First-principles data

According to PBEsol, ZrTiSn₂S₈ [C2/m, No. 12] (-2.4% biaxial strain in the (001) plane) has a volume of 21 Å³/atom.

At the Tersoff (force field) level, Ge₃Si [R3m, No. 160] (+1.2% biaxial strain in the (11-20) plane) shows a volume of 22 Å³/atom.

At the SevenNet-0 (machine-learned potential) level, KLiNb2O6 [R32] shows a volume of 13 Å³/atom.

At the PBEsol level, cubic BaNbO₃ shows a volume of 14 Å³/atom. In the lab, it shows a volume of 13.18 Å³/atom (diffraction).

At the PBE level, β-Sn [I41/amd] shows a volume of 28 Å³/atom. Measurements on it find a volume of 27.05 Å³/atom (diffraction).

At the PBEsol level, GeSiO₄ [I4̄, No. 82] shows a volume of 15 Å³/atom.

At the MACE-MPA-0 (machine-learned potential) level, MgZn₃O₄ [Cm, No. 8] (-1.2% biaxial strain in the (100) plane) shows a volume of 12 Å³/atom.

According to GFN1-xTB (tight binding), Ga2Al3P5 [C2] has a volume of 22 Å³/atom.

At the PBEsol level, CrNbN₂ [P4/mmm, No. 123] (+1.6% uniaxial strain along [001]) shows a volume of 10 Å³/atom.

At the PBEsol level, Sn₄Ge₂SeTe₅ [P3m1, No. 156] (-3% biaxial strain in the (0001) plane) shows a volume of 28 Å³/atom.

According to PBE, Au₂PbPSb [Amm2, No. 38] (+4.5% biaxial strain in the (001) plane) has a volume of 28 Å³/atom.

At the PET-OMAD-S (machine-learned potential) level, ZrTaNbSi₆ [P2, No. 3] shows a volume of 15 Å³/atom.

At the PBEsol level, ilmenite CdSnO₃ (+4.5% biaxial strain in the (11-20) plane) shows a volume of 14 Å³/atom.

At the PBEsol level, Mn5Co4Ni [P4/mmm] shows a volume of 11 Å³/atom.

At the LDA level, SiSn [Fm3̄m, No. 225] shows a volume of 21 Å³/atom.

At the MACE-MPA-0 (machine-learned potential) level, TiIr₂Al₃ [P3̄m1, No. 164] shows a volume of 15 Å³/atom.

At the PBE level, Co4InP10 [R3m] shows a volume of 16 Å³/atom.

According to PBE, InGaPAs [Cm] has a volume of 25 Å³/atom.

At the vdW-DF2 level, Zn₂As₂O₇ [C2/m, No. 12] shows a volume of 13 Å³/atom. When Zn2As2O7 (C2/c) is measured, the volume is 12.13 Å³/atom (240 K, diffraction).

According to PET-OMAD-S+D3(BJ) (machine-learned potential), InTe [P63/mmc] (+1.5% uniaxial strain along [11-20]) has a volume of 33 Å³/atom. As measured, unstrained InTe (Fm-3m) has a volume of 29.22 Å³/atom (diffraction).

According to r2SCAN, CrReO6 [P4/mmm] (at 5 GPa) has a volume of 12 Å³/atom.

According to rigid-ion Morse (force field), Mg₇ZnO₈ [P2/m, No. 10] (+1.5% biaxial strain in the (010) plane) has a volume of 10 Å³/atom.

At the PBEsol level, InBSb₂ [P4̄m2, No. 115] shows a volume of 25 Å³/atom.

At the MEAM (force field) level, CoNi3 [Cmmm] (-2% biaxial strain in the (001) plane) shows a volume of 11 Å³/atom.